Formula, Space group, System, experimental value, Functional, Remark, Result
MgZnPb2Br8, C2/m, -3% uniaxial strain along [010], -, PET-MAD-S 1.6+D3(BJ) (machine-learned potential), -, "energy relative to the unstrained cell 3.934 meV/atom; uniaxial stress, positive in tension -1.405 GPa"
Mg2Cd2HgTe5, "R3m, No. 160", "(0001)-plane biaxial strain: -3.6%, cell clamped out of plane", -, AM05, -, "energy relative to the unstrained cell 27.64 meV/atom; mean in-plane stress, positive in tension -3.849 GPa"
Sn3CSi6, "Cm, No. 8", -, -, HSE, -, calculated band gap 0.43 eV
Ti3Ir2CoAl3, "P-62m, No. 189", -, -, DFT-LDA, -, volume 14.1 Å³/atom
Hg2Be4S3Se3, "P3m1, No. 156", -, -, r²SCAN, -, electron effective mass 0.25 m_e
RbCd3ZnPAs2, "Pmm2, No. 25", -, -, r2SCANh, -, calculated band gap 0.98 eV
Cd2Zr2Zn, "I4/mmm, No. 139", at the lattice parameters of Mg2Zr2Zn, -, r²SCAN, -, mean distance to the nearest neighbour 2.978 Å; mean distance from the Cd site to its 12 nearest neighbours 3.130 Å
Sr2PtZnN, P4/mmm, -, -, r²SCAN, -, resistivity at 300 K 15.6 μΩ cm
MgY3C, "Pm-3m, No. 221", -, -, AM05, -, volume 24.1 Å³/atom
MgCu2Ga, "P4/mmm, No. 123", -, -, r²SCAN, -, density of states within about 0.2 eV of the Fermi level 0.256 states/eV per atom; mean Fermi velocity 11.14 10⁵ m/s
BSe, "R-3m, No. 166", -, -, DFT-LDA, -, calculated smallest direct gap 2.826 eV
Mo3Al, "Cmcm, No. 63", at the lattice parameters of Ta3Al, -, DFT-LDA, "doubtful: a control may not isolate what it is meant to, or may not be quite as described", density of states within about 0.2 eV of the Fermi level 0.586 states/eV per atom
Na2MgSiTe4, "I-42m, No. 121", at the lattice parameters of Na2MgSiSe4, -, LDA+SOC, without LO-TO splitting, highest zone-center phonon 370 cm-1
YAlN2, "P3m1, No. 156", -3% axial strain in the [1-100] direction, -, GW (G₀W₀@r2SCAN), -, calculated band gap 2.73 eV
half-Heusler MgCuSn, -, -, volume 20.09 Å³/atom (diffraction), PET-OMat-S (machine-learned potential), -, volume 20.2 Å³/atom
cubic BaMoO3, -, (001)-plane biaxial strain: +1.2%, -, PET-MAD-S 1.6 (machine-learned potential), -, volume 13.4 Å³/atom
KRbAuBr3Cl, "Pm, No. 6", -, -, HSE, -, volume 36.0 Å³/atom
BaSeSO6, "R3, No. 146", (0001)-plane biaxial strain: -0.8%, -, HSE06+D3, -, calculated band gap 5.49 eV
wurtzite CdO, -, -, "CdO (Fm-3m): optical gap 2.1 eV (mostly optical data, may exceed electronic gap)", HSE, -, calculated band gap 1.10 eV
NiSnF6, "R-3, No. 148", -, -, r2SCAN-L, -, magnetic moment 0.25 μB/atom
Zr2WSi2, "P4/mbm, No. 127", -, -, GGA-PBEsol, -, formation energy -0.81 eV/atom
Au3Ga, "Pm-3m, No. 221", -, -, HSE03, -, volume 17.3 Å³/atom
Co2LiSn, "Fm-3m, No. 225", -, -, HSE, "doubtful: a missing or small moment may come from starting with too little spin, or none", bulk modulus 143 GPa
Ta3Ga2B2, "Immm, No. 71", -, -, r2SCAN+SOC, -, formation energy -0.26 eV/atom
Al3P2As, "P3m1, No. 156", -, -, r²SCAN, without LO-TO splitting, highest zone-center phonon 444 cm-1
WSTe, "R3m, No. 160", 1.5 GPa, -, PBEsol on HSE06 bands with spin–orbit coupling, -, electron mobility at 300 K (mean over directions) 406.0 cm²/(V s); electron mobility at 300 K (in the basal plane) 426.8 cm²/(V s); electron mobility at 300 K (along c) 364.4 cm²/(V s); hole mobility at 300 K (mean over directions) 196.8 cm²/(V s); hole mobility at 300 K (in the basal plane) 244.3 cm²/(V s); hole mobility at 300 K (along c) 101.8 cm²/(V s)
KNa2AuSe2, Pnnm, -, -, GGA-PBEsol, -, static dielectric constant 10.7
Sr2CuIrIn4, "Amm2, No. 38", -, -, PET-OMat-S (machine-learned potential), without LO-TO splitting, highest zone-center phonon 144 cm-1
CsZn2BO3Cl2, "R32, No. 155", (0001)-plane biaxial strain: -1.5%, -, r²SCAN, -, volume 22.9 Å³/atom
YCd2AsO6, "R3, No. 146", -, -, GGA-PBEsol, -, static dielectric constant 20.5
monoclinic HfO2, "P21/c, No. 14", -, highest zone-centre phonon 773 cm⁻¹ (Raman scattering), r²SCAN, without LO-TO splitting, highest zone-center phonon 782 cm-1
HfTi4NbN6, P4/mmm, -, -, PET-OMAD-S (machine-learned potential), -, volume 9.9 Å³/atom